{"formula": "Na3Cu3As2", "sg": "R-3m", "xc": "HSE06 hybrid DFT", "calculated least direct gap [eV]": 1.21}
{"formula": "niobium gallium carbide MAX phase", "xc": "r2SCAN meta-GGA", "phonon-limited resistivity at 300 K [μΩ cm]": 24}
{"formula": "PbI2", "sg": "Pnma", "experimental value": "PbI2 (P-3m1): refractive index 2.7", "xc": "r2SCAN, of the electrons alone", "birefringence": 0.236, "refractive index": 2.619}
{"formula": "SnAsBr", "sg": "P3m1", "case": "start: r²SCAN", "xc": "derived from G0W0@r2SCAN", "calculated mismatch between the G0W0 gap and 1.7 eV [eV]": 0.47}
{"formula": "VCoB", "sg": "Pnma", "case": "wavelength: 450, thickness: 10", "xc": "DFT (PBEsol)", "chroma C*": 2, "share of sunlight that a flat surface absorbs [%]": 38, "transmittance of daylight through a film 10 nm thick [%]": 15, "width of the hyperbolic range of photon energy [eV]": 0.00, "contrast of the reflectance between polarisations at 450 nm [points]": 7}
{"formula": "RbBaScH6", "sg": "P-6", "xc": "r2SCAN+rVV10", "volume [Å³/atom]": 14}
{"formula": "LiCa2Tl", "sg": "Fm-3m", "xc": "r2SCAN meta-GGA", "energy of formation [eV/atom]": -0.4}
{"formula": "LiCuS", "sg": "Cmcm", "xc": "r2SCAN, of the electrons alone", "refractive index": 2.677}
{"formula": "PdTl", "sg": "P6/mmm", "xc": "r2SCAN meta-GGA", "volume [Å³/atom]": 22}
{"formula": "Rb2GeIBr3", "sg": "Cm", "xc": "r2SCAN+rVV10", "energy of formation [eV/atom]": -1.3}
{"formula": "CaAu2", "sg": "P6/mmm", "xc": "r2SCAN, for the best-conducting or the mean polarisation", "remark": "above a zero of ε1 at 1.34 eV that is too damped to count", "energy of the lowest plasmon for the best-conducting or the mean polarisation [eV]": 8.31}
{"formula": "WOClF", "sg": "Immm", "xc": "r2SCAN+rVV10, from the optical spectrum", "plasma energy of the free electrons [eV]": 3.86}
{"formula": "YZnAlC2", "sg": "P3m1", "case": "temperature: 300", "xc": "Boltzmann equation in PET-MAD, on a structure that the potential relaxed and DFT didn't", "share of the lattice thermal conductivity that is tunnelling between modes at 300 K by the Boltzmann equation in a learned potential [%]": 1, "share of the heat-carrying phonons' scattering that is by four-phonon collisions at 300 K by the Boltzmann equation in a learned potential [%]": 4, "free path beyond which half of the heat is carried at 300 K by the Boltzmann equation in a learned potential [nm]": 77.0}
{"formula": "CaMg4Pd", "sg": "Cmcm", "xc": "r2SCAN meta-GGA", "lowest optical vibration at Γ [cm⁻¹]": 58, "highest vibration at Γ, without the longitudinal shift [cm⁻¹]": 278}
{"formula": "Sr2GaSn", "sg": "Amm2", "xc": "DFT (PBEsol)", "logarithmic mean energy of the phonons that couple [meV]": 9.9, "product of λ and the phonons' mean square energy [meV²]": 28}
{"formula": "Hg2TeS", "sg": "I-42d", "xc": "HSE06 hybrid DFT", "calculated band gap [eV]": 0.0}
{"formula": "La2CoAlO6", "sg": "R-3", "case": "no spin", "xc": "r2SCAN+U", "volume [Å³/atom]": 11}
{"formula": "half-Heusler LiMgBi", "sg": "F-43m", "experimental value": "band gap 0.4 eV (antifluorite type)", "xc": "HSE06 hybrid DFT", "calculated least direct gap [eV]": 1.07}
{"formula": "ScAlCO", "sg": "R-3m", "xc": "r2SCAN meta-GGA", "energy of formation [eV/atom]": -1.8}
{"formula": "ZrCu5", "sg": "F-43m", "xc": "r2SCAN meta-GGA", "net moment [μB/atom]": 0.0}
{"formula": "Li11Si6As5Te22", "sg": "P1", "xc": "r2SCAN+rVV10", "density [g/cm³]": 4.82, "energy above competing phases [meV/atom]": 36, "cohesive energy [eV/atom]": 3.11}
{"formula": "Sc3P2", "sg": "Pnma", "xc": "PBEsol, at 300 K with vibrations", "volume at 300 K with vibrations by PBEsol [Å³ per atom]": 18.45}
{"formula": "HgCd(SCN)4 (cadmium mercury thiocyanate)", "sg": "I-4", "case": "start: r²SCAN", "experimental value": "band gap 3.27 eV", "xc": "G0W0@r2SCAN", "least direct gap by G0W0 from r2SCAN [eV]": 4.67, "excess of the least direct gap over the band gap by G0W0 from r2SCAN [eV]": 0.16}
{"formula": "CaScO2", "sg": "R-3m", "xc": "r2SCAN meta-GGA", "density [g/cm³]": 4.01, "energy above competing phases [meV/atom]": 90, "cohesive energy [eV/atom]": 6.09, "states at Fermi level [per eV per atom]": 0.32}
{"formula": "ThCuAsO", "sg": "P4/nmm", "xc": "r2SCAN meta-GGA", "net moment [μB/atom]": 0.0}
{"formula": "Na2GaAlSi2", "sg": "P-6m2", "xc": "r2SCAN+rVV10", "net moment [μB/atom]": 0.0}
{"formula": "Na2AuSbTe4", "sg": "I-42m", "xc": "r2SCAN+rVV10", "calculated band gap [eV]": 0.0}
{"formula": "Li4MoO5", "sg": "Cc", "case": "gap: HSE06, wavelength: 1550, thickness: 500", "xc": "r2SCAN+rVV10 with independent particles and HSE06's gap, at 1550 nm", "refractive index at 1550 nm, if that lies below the direct gap": 2.17, "birefringence at 1550 nm, if that lies below the direct gap": 0.146}
{"formula": "HfZrSeS5", "sg": "Pm", "xc": "r2SCAN+rVV10", "mean electron mass [m_e]": 0.24}
{"formula": "La3CuGeS7", "sg": "P63", "xc": "r2SCAN, for one domain at 0 K", "size of the longitudinal piezoelectric coefficient d along c [pC/N]": 14.0}
{"formula": "K3Sn3Sb2As", "sg": "Cmc21", "xc": "HSE06 hybrid DFT", "calculated band gap [eV]": 0.9}
{"formula": "LiMg2Ga3", "sg": "Cmmm", "xc": "r2SCAN, for the best-conducting or the mean polarisation", "energy of the lowest plasmon for the best-conducting or the mean polarisation [eV]": 13.33}